GW (G0W0@r2SCAN) predicts that Rb2Sn2O3 (space group R-3m, No. 166) (start: r²SCAN) has a theoretical bandgap of 2.4 eV.
r2SCAN+rVV10 gives CuTeSeCl (space group P21/c, No. 14) a theoretical bandgap of 1.0 eV.
Measurements on BaMoO4 (I41/a) find an optical gap of 4.43 eV (at an unstated temperature, by optical absorption, on a single crystal). evGW0 predicts that tetragonal BaMoO4 has a theoretical bandgap of 7.0 eV.
As measured, KTaO3 (perovskite) has a band gap of 3.5 eV (indirect). HSE06 predicts that KTaO3 (space group R-3, No. 148) has a theoretical bandgap of 6.2 eV.